Calculated properties

monoclinic ordered AlSCl0.5Br0.5 (Cm, no. 8), +2.4% (010) biaxial strain, out-of-plane dimension fixed by rVV10 => lowest optical phonon at the zone centre (negative if imaginary) 49.41 cm⁻¹
tetragonal palladium silicide (P4/nmm, no. 129) by MACE-MPA-0 (machine-learned potential) => elastic Debye temperature 264.4 K; vs experiment: Pd2Si (P-62m): Debye temperature 337 K (calorimetric, low-temperature specific heat)
orthorhombic Nb3B4 (Immm, no. 71), ε_biax = -2.4% in the (100) plane by r²SCAN+SOC => density of states within about 0.2 eV of the Fermi level 0.262 states/eV per atom, energy relative to the unstrained cell 25.09 meV/atom, mean in-plane stress, positive in tension -16.73 GPa
cubic Rb2CaMgF6 (Fm-3m, no. 225) by r2SCAN => static permittivity 7
triclinic MgCu2SiS2TeSe (P1, no. 1) by PBEsol => shear modulus (Hill average) 25.17 GPa, Young's modulus (Hill average) 67.43 GPa, highest zone-centre vibration of the computed cell 470.4 cm⁻¹, energy of mixing from MgCu2SiS2Se2 and MgCu2SiS2Te2 in the C2 structure 6.093 meV/atom, Poisson's ratio (Hill average) 0.340, longitudinal speed of sound in a polycrystal 4.829 km/s
orthorhombic PbGe2S2Se (Cmc21, no. 36) by HSE06 => calculated band gap 1.7 eV
Rb2Sn2PSb (P3m1) by MS2 => volume 35 Å³/atom
orthorhombic ordered KNa0.5Li0.5S0.5Se0.5 (Pmm2, no. 25), ε_biax = -0.5% in the (100) plane by r2SCAN => volume 25 Å³/atom
orthorhombic Nb2WTiSi4 (Pmm2, no. 25) by LDA (remark: doubtful: it includes the strain energy of another functional's geometry) => energy of formation -0.4 eV/atom
rhombohedral LiAgPb2Br6 (R3, no. 146), constrained to the LiAgPb2Cl6 lattice by SCAN => calculated band gap 2.9 eV
SrMg2InAl (I4mm) by r2SCAN => volume 27 Å³/atom
hexagonal Zr3Ir2In3 (P-62m, no. 189) by vdW-DF-cx (remark: doubtful: it includes the strain energy of another functional's geometry) => energy of formation -0.6 eV/atom
tetragonal LiSr2AsO (P4/mmm, no. 123) by PBEsol => volume 21 Å³/atom
β-tin (I41/amd, no. 141), ε_biax = +1.2% in the (100) plane by PET-OMat-S (machine-learned potential) => volume 29 Å³/atom; vs experiment: unstrained Sn (I41/amd): volume 27.05 Å³/atom (diffraction)
monoclinic Ga3AlN3As (Pm, no. 6) by LDA => volume 13 Å³/atom
rhombohedral P2Te2S (R-3m, no. 166) by HSE06+D3(BJ) => bulk modulus 53 GPa